[DFT-HSE06] RuAl2 (space group Fddd): calculated electronic band gap = 0.61 eV [experiment: band gap 0.3 eV (polycrystal, 95% dense, Arrhenius fit of resistivity above 500 K)]
[DFT-HSE06] Al4PAs2Sb (space group I-42m), +1% uniaxial strain along [100]: calculated electronic band gap = 1.79 eV
[DFT-HSE06] hexagonal IrCsSe₂ (space group P6₃/mmc), on the lattice of CsIrS2: calculated electronic band gap = 1.99 eV
[DFT-HSE06] orthorhombic In₂Te (space group Cmcm), -1% biaxial strain in the (100) plane: calculated electronic band gap = 0.00 eV
[DFT (LDA)] rhombohedral SnPb₂Cl₆ (space group R3̄m): calculated electronic band gap = 1.92 eV
[TM] CrB-type NiB, -4.5% uniaxial strain along [010], other dimensions held: calculated electronic band gap = 0.00 eV [experiment: unstrained NiB (Cmcm): band gap 0 eV (metallic, no gap)]
[DD-RSH-CAM] AgAlS2 (space group P3m1), +1.5% biaxial strain in the (11-20) plane: calculated electronic band gap = 2.93 eV [experiment: unstrained AgAlS2 (chalcopyrite, I-42d): band gap 3.13 eV]
[PBEsol+DMFT] hexagonal HfNbS₄ (space group P6̄m2): calculated electronic band gap = 0.00 eV
[AM05] tetragonal Al₂GaBN₄ (space group I4̄): calculated electronic band gap = 3.00 eV
[HISS] tetragonal ZrGeSb (space group P4/nmm): calculated electronic band gap = 0.00 eV
[DFT-r2SCAN] cubic GaNbTi₂ (space group Fm3̄m): calculated electronic band gap = 0.00 eV
[r²SCAN+D4] triclinic Cu₂SrSiS₃Se (space group P1), +1.6% biaxial strain in the (001) plane, other dimensions held: calculated electronic band gap = 1.81 eV
[TPSSh] monoclinic GaAlIn₂P₂Sb₂ (space group Cm): calculated electronic band gap = 0.93 eV
[DFT-r2SCAN] tetragonal HgCd₂MgS₄ (space group I4̄2m), +1% biaxial strain in the (001) plane: calculated electronic band gap = 1.56 eV
[DFT-HSE06] trigonal AgYTe₂ (space group P3m1): calculated electronic band gap = 1.65 eV
[DFT-HSE06] cubic CaSr₃S₄ (space group Pm3̄m): calculated electronic band gap = 3.41 eV
[DFT (LDA)] monoclinic AgSrO₂ (space group C2/m): calculated electronic band gap = 0.61 eV
[HSEsol] tetragonal InYLa₂N (space group P4/mmm): calculated electronic band gap = 0.00 eV
[optB88-vdW] Bi2Te3-type In₂Te₃: calculated electronic band gap = 0.00 eV [experiment: In2Te3 (α, F-43m): band gap 1.2 eV (0 K)]
[r²SCAN+D3(BJ)] tetragonal GaAgPd₄P (space group P4/mmm), on the lattice of Pd4CuGaP: calculated electronic band gap = 0.00 eV
[DFT-HSE06] rhombohedral Ti₃HfS₈ (space group R3̄m): calculated electronic band gap = 0.44 eV
[M06-SX] rhombohedral Pt₃MgSe₈ (space group R3̄m): calculated electronic band gap = 0.00 eV
[optB88-vdW] zinc-blende GaN (space group F-43m), +3% biaxial strain in the (110) plane: calculated electronic band gap = 1.10 eV [experiment: unstrained GaN (zincblende, F-43m): band gap 3.23 eV (298 K)]
[r²SCAN0] chalcostibite CuSbS₂: calculated electronic band gap = 2.44 eV [experiment: band gap 1.5 eV (approximate)]